Computed values

DFT-r2SCAN run on CaH2Pd (space group P4/mmm, #123), species: H2 finished: energy to give off H2 = 0.80 eV per molecule, mass that the first step gives off as H2 = 0.68 %
DFT-r2SCAN run on La2MoNiO6 (space group P2_1/c, #14) finished: largest atomic moment = 1.59 μB, magnetisation = 0.00 T, lead of parallel spins over the best other order = -31 meV per magnetic atom
DFT-PBE run on tungsten(IV) selenide (space group C2/m, #12) finished: volume = 25.4 Å³ per atom [experiment: WSe2 (P63/mmc): volume = 20.15 Å³/atom (diffraction)]
DFT-r2SCAN run on Fe3Ni (space group Pm-3m, #221) finished: formation energy = -0.04 eV per atom
PBEsol+DMFT at 600 K, paramagnetic run on SnV2Zr (space group Fm-3m, #225), double counting: following, kelvin: 600 finished: paramagnet's gap by DMFT = 0.0 eV, paramagnet's largest lasting local moment along one axis by DMFT = 2.3 μB, largest instantaneous local moment along one axis by DMFT = 2.85 μB
DFT-PBE run on Ge2Li3Mg3Si (space group P-62m, #189) finished: net magnetic moment = 0.00 μB per atom
DFT-r2SCAN run on LiNbVO3 (space group P63mc) finished: formation energy = -2.37 eV per atom
DFT-r2SCAN run on H6MgNaPt (space group F-43m, #216) finished: density = 5.18 g/cm³, cohesive energy = 2.74 eV/atom, states at Fermi level = 0.19 per eV per atom
DFT-r2SCAN run on CrB-type CoTh finished: density = 11.83 g/cm³, energy above competing phases = -55 meV/atom, cohesive energy = 5.50 eV/atom, states at Fermi level = 0.65 per eV per atom
r2SCAN+rVV10 run on BrCa2FeO3 (space group I4mm, #107) finished: largest atomic moment = 3.53 μB, magnetisation = 0.00 T, lead of parallel spins over the best other order = -301.6 meV per magnetic atom
DFT-r2SCAN run on LiO6RhSi2 (space group C2/c, #15) finished: net magnetic moment = 0.00 μB per atom
DFT-r2SCAN run on SrEuTi2O6 (space group Cmmm) finished: volume = 11.9 Å³ per atom